{"formula": "Na3Al2As3", "sg": "Pmmn", "xc": "r2SCAN", "mass density [g cm⁻³]": 3.25, "E_hull (compound itself excluded from the hull) [meV per atom]": 24, "cohesive energy per atom [eV per atom]": 3.01}
{"formula": "Tl2Cd2TeO6", "sg": "C2/m, monoclinic", "xc": "G0W0 with spin-orbit coupling", "calculated bandgap energy [eV]": 2.51}
{"formula": "TlNiO3", "sg": "R3", "xc": "r2SCAN+U", "mean atomic volume [Å³ per atom]": 10.9, "lab value": "TlNiO3 (P21/c): volume = 10.66 Å³/atom (diffraction)"}
{"formula": "defect chalcopyrite CdIn2Se4", "sg": "I-4", "xc": "r2SCAN", "ε_∞ (r2SCAN)": 6.72}
{"formula": "Rb2PdH3", "sg": "Immm", "xc": "r2SCAN+rVV10", "lowest principal plasma energy [eV]": 1.29, "total solar absorptance of a smooth, flat surface [%]": 67, "−Re(ε)/Im(ε) at a wavelength of 1064 nm": 1.32, "optical reflectance for 1064 nm light [%]": 35, "visible light transmission (VLT) at 10 nm film thickness [%]": 88, "reflectance contrast between polarisations at 1064 nm [points]": 79}
{"formula": "Cs2NaRhCl6", "sg": "Fm-3m", "xc": "HSE06", "calculated minimum direct band gap [eV]": 3.04}
{"formula": "Ba2Mn2Sb2O", "sg": "P63/mmc, hexagonal", "xc": "r2SCAN+rVV10", "formation energy per atom [eV per atom]": -1.40}
{"formula": "LaAlSn", "sg": "Cmcm, orthorhombic", "xc": "r2SCAN", "mass density [g cm⁻³]": 5.92, "cohesive energy per atom [eV per atom]": 4.21, "total density of states (TDOS) at E_F [per eV per atom]": 0.33}
{"formula": "Mn2Ga2S5", "sg": "P-3m1, trigonal", "xc": "r2SCAN", "total magnetic moment per atom [μB/atom]": 0.00}
{"formula": "PtGaSi", "sg": "F-43m, cubic", "case": "element: Pt", "xc": "r2SCAN", "avg. screening shift (Pt 4f7/2) [eV]": 0.83}
{"formula": "ThGeS", "sg": "I4/mmm, tetragonal", "xc": "PBEsol", "resistivity ρ at 300 K [μΩ-cm]": 19.8}
{"formula": "Ag5Te2Br", "sg": "P4/ncc, tetragonal", "xc": "r2SCAN", "total magnetic moment per atom [μB/atom]": 0.00}